Calculated properties

[DFT (PBEsol)] tetragonal BaMnSb2 (No. 139), -0.75% uniaxial strain parallel to [110]: largest spin moment on one atom = 3.608 μB, energy relative to the unstrained cell = 0.401 meV/atom, uniaxial stress, positive in tension = -0.542 GPa; vs experimental value: BaMnSb2 (I4/mmm): ordered moment 3.95 μB (for Mn, at 4 K, by neutron diffraction, on a single crystal)
[DFT (PBEsol)] CrGeTe3, sheet, -2.4% biaxial strain in its plane (remark: doubtful: the k-mesh, or the interpolation on it, may be too coarse): largest spin moment on one atom = 2.904 μB, energy relative to the unstrained cell = 9.985 meV/atom, mean in-plane stress, positive in tension = -1.354 N/m
[PBE+U] monoclinic GdAgGe2O6 (No. 15): largest spin moment on one atom = 6.840 μB
[PBE+U] cubic YMn4Pd3O12 (No. 204): largest spin moment on one atom = 3.750 μB
[DFT (r2SCAN)] monoclinic Cu3V2CoO6 (No. 5): largest spin moment on one atom = 2.640 μB
[PBE+U] Cs3V2O2F7 (C2/c): largest spin moment on one atom = 1.060 μB
[DFT (PBEsol)] rhombohedral La2FeAlO6 (No. 148), -1.2% uniaxial strain parallel to [1-100] (remark: doubtful: the run may have ended in a false, metastable or unconverged electronic or spin state): largest spin moment on one atom = 0.880 μB, energy relative to the unstrained cell = 0.329 meV/atom
[DFT (PBE)] monoclinic Li4RuIrO6 (No. 5), under biaxial strain of +2.4% in the (010) plane: largest spin moment on one atom = 1.663 μB, energy relative to the unstrained cell = 5.135 meV/atom, mean in-plane stress, positive in tension = 3.964 GPa
[rev-vdW-DF2] hexagonal WVSe2Te2 (No. 187): largest spin moment on one atom = 0.792 μB
[PBE+U] rhombohedral FeAlO3 (No. 148): largest spin moment on one atom = 4.290 μB
[HSEsol] Na3GdBr6 (R3), +1.5% uniaxial strain along [0001]: largest spin moment on one atom = 6.870 μB
[PBE+U] Sc3Fe2O7 (Cm): largest spin moment on one atom = 4.250 μB
[DFT (PBE)] trigonal TiTa2Ni3 (No. 147): largest spin moment on one atom = 0.000 μB
[DFT (PBEsol)] GdYN2 (P-6m2), at 15 GPa: largest spin moment on one atom = 6.737 μB
[PBE+U] rhombohedral CdCoC2O6 (No. 148): largest spin moment on one atom = 2.750 μB
[DFT-LDA] monoclinic MnCl2 (No. 12), -3.6% biaxial strain in (001), no Poisson relaxation: largest spin moment on one atom = 4.415 μB